Simulation summary

[hybrid DFT (HSE06)] ScIn2Cl4F (P4/mmm): computed band gap = 2.61 eV
[hybrid DFT (HSE06)] CdRb2GeO4 (I-4): computed band gap = 4.03 eV
[HSE06+D3] zinc hafnium selenide (ZnHfSe3) (Cmc2_1): computed band gap = 1.47 eV
[hybrid DFT (HSE06)] sodium bismuth titanium oxide (NaBiTi2O6) (P4mm): computed band gap = 3.83 eV; vs measured: Bi0.5Na0.5TiO3 (rhombohedral perovskite, R3c): band gap = 3.07 eV (powder, UV-vis absorption)
[DFT (r2SCAN)] Mo2CH (P4/mmm): computed band gap = 0.00 eV
[hybrid DFT (HSE06)] lithium calcium aluminum nitride (LiCaAlN2) (P2_1/c): computed band gap = 4.02 eV
[hybrid DFT (HSE06)] LiGeBr3 (Pna2_1): computed band gap = 4.18 eV
[hybrid DFT (HSE06)] HgCsSbSe3 (Cmc2_1): computed band gap = 1.61 eV; vs measured: HgCsSbSe3 (orthorhombic): band gap = 1.65 eV
[hybrid DFT (HSE06)] Ge2TeCl2 (P-3m1): computed band gap = 2.07 eV
[hybrid DFT (HSE06)] Bi3NaO4Br2 (Amm2): computed band gap = 3.20 eV
[hybrid DFT (HSE06)] lutetium tungsten nitride (LuWN3) (Pna2_1): computed band gap = 2.22 eV
[r²SCAN+rVV10] Hf2BCl2 (P-3m1): computed band gap = 0.00 eV
[hybrid DFT (HSE06)] Tl2ZnS4 (P21/m): computed band gap = 1.29 eV
[DD-r²SCANH with spin-orbit coupling] barium indium tantalum oxide (Ba2InTaO6) (Fm-3m): computed band gap = 6.79 eV
[DFT (r2SCAN)] InOBr (Pmmn): computed band gap = 2.73 eV
[hybrid DFT (HSE06)] Cu2GeS3 (Cmc21): computed band gap = 1.66 eV; vs measured: Cu2GeS3 (Cc): band gap = 1.59 eV (exciton photoluminescence)
[hybrid DFT (HSE06)] GaAlSiO4 (Pna21): computed band gap = 3.79 eV
[hybrid DFT (HSE06)] GaAsO3 (P6_3mc): computed band gap = 5.03 eV
[r²SCAN+rVV10] niobium selenide (Nb2Se9) (P-1): computed band gap = 0.90 eV
[r²SCAN+rVV10] Th2AsO5F (P-1): computed band gap = 4.34 eV
[hybrid DFT (HSE06)] mercury tin fluoride (Hg3SnF6) (P-1): computed band gap = 2.43 eV
[hybrid DFT (HSE06)] Mn3Ge2Te5 (P-3m1): computed band gap = 0.69 eV
[hybrid DFT (HSE06)] PbSb2O4 (C2/m): computed band gap = 3.30 eV
[hybrid DFT (HSE06)] Ge2TeI2 (R-3m): computed band gap = 1.68 eV
[hybrid DFT (HSE06)] barium iridium hydride (Ba3Ir2H12) (P-3m1): computed band gap = 4.38 eV
[an optimally tuned hybrid with spin-orbit coupling] Ba2TaN3 (C2/c): computed band gap = 3.14 eV
[DD-r²SCANH with spin-orbit coupling] InRbSi2S6 (I4/mcm): computed band gap = 5.11 eV
[DFT (r2SCAN)] NaSbTe2 (C2/c): computed band gap = 0.52 eV; vs measured: NaSbTe2 (alloy, Fm-3m): band gap = 0.47 eV
[hybrid DFT (HSE06)] magnesium beryllium bromide (MgBeBr4) (Cmcm): computed band gap = 4.36 eV
[hybrid DFT (HSE06)] lithium calcium magnesium arsenide (Li5Ca4MgAs5) (R3m): computed band gap = 1.80 eV
[DD-r²SCANH with spin-orbit coupling] γ-AgI: computed band gap = 2.93 eV; vs measured: band gap = 2.8 eV (zincblende)
[hybrid DFT (HSE06)] BiSeCl (Pnma): computed band gap = 2.18 eV